Computed values

PBE run on GaAl2P2N [P3m1] finished: elastic constant C44 = 48.93 GPa, Hill-averaged Poisson ratio = 0.272, Vickers hardness predicted by an empirical model = 7.710 GPa, v_L (polycrystal) = 7.135 km/s, transverse sound velocity v_t of the polycrystalline aggregate = 3.995 km/s, elastic-constant Debye temperature T_D = 512.1 K
GFN1-xTB (tight binding) run on Al3P2As [P3m1] finished: elastic constant C44 = 29.73 GPa, Hill-averaged Poisson ratio = 0.287, Vickers hardness predicted by an empirical model = 5.200 GPa, v_L (polycrystal) = 6.406 km/s, transverse sound velocity v_t of the polycrystalline aggregate = 3.501 km/s, elastic-constant Debye temperature T_D = 418.3 K
SevenNet-l3i5 (machine-learned potential) run on ordered MoS1.75Se0.25 [R3m] finished: elastic constant C44 = 8.11 GPa
PBE run on rock-salt InAs [Fm-3m] finished: elastic constant C44 = 15.31 GPa, Hill-averaged Poisson ratio = 0.321, v_L (polycrystal) = 3.792 km/s, transverse sound velocity v_t of the polycrystalline aggregate = 1.949 km/s, elastic-constant Debye temperature T_D = 226.1 K; vs experimental value: InAs (F-43m): Poisson's ratio = 0.282 (isotropic average of measured elastic constants), longitudinal speed of sound = 4.2 km/s, transverse speed of sound = 2.35 km/s, Debye temperature = 249 K (bulk value)
SevenNet-l3i5 (machine-learned potential) run on CaMg3O8 [R-3] finished: elastic constant C44 = 49.36 GPa, Hill-averaged Poisson ratio = 0.273, v_L (polycrystal) = 7.508 km/s, transverse sound velocity v_t of the polycrystalline aggregate = 4.198 km/s, elastic-constant Debye temperature T_D = 633.7 K
SevenNet-l3i5 (machine-learned potential) run on Hf2Ti2CN3 [R-3m] finished: elastic constant C44 = 161.4 GPa
MACE-MPA-0 (machine-learned potential) run on CdNiO2 [R-3m] finished: elastic constant C44 = 78.56 GPa, Hill-averaged Poisson ratio = 0.300, v_L (polycrystal) = 6.198 km/s, transverse sound velocity v_t of the polycrystalline aggregate = 3.312 km/s, elastic-constant Debye temperature T_D = 489.0 K
PET-OMAD-S (machine-learned potential) run on Hf3WCN3 [P4mm] finished: elastic constant C44 = 94.42 GPa, Hill-averaged Poisson ratio = 0.282, v_L (polycrystal) = 5.621 km/s, transverse sound velocity v_t of the polycrystalline aggregate = 3.097 km/s, elastic-constant Debye temperature T_D = 459.0 K
PET-MAD-S 1.6 (machine-learned potential) run on HfTiTaN3 [P3m1] finished: elastic constant C44 = 175.6 GPa, Hill-averaged Poisson ratio = 0.285, v_L (polycrystal) = 5.841 km/s, transverse sound velocity v_t of the polycrystalline aggregate = 3.204 km/s, elastic-constant Debye temperature T_D = 483.6 K
MACE-MPA-0 (machine-learned potential) run on Sr2SnTiO6 [P4/mmm] finished: elastic constant C44 = 87.14 GPa
PET-OMAD-S (machine-learned potential) run on MoTaN2 [P4/mmm] finished: elastic constant C44 = 47.53 GPa, Hill-averaged Poisson ratio = 0.370, v_L (polycrystal) = 6.064 km/s, transverse sound velocity v_t of the polycrystalline aggregate = 2.752 km/s, elastic-constant Debye temperature T_D = 425.7 K
PET-OMat-S (machine-learned potential) run on SnSi4Ge5 [I-4m2] finished: elastic constant C44 = 53.73 GPa, Hill-averaged Poisson ratio = 0.224, Vickers hardness predicted by an empirical model = 6.624 GPa, v_L (polycrystal) = 5.405 km/s, transverse sound velocity v_t of the polycrystalline aggregate = 3.223 km/s, elastic-constant Debye temperature T_D = 371.5 K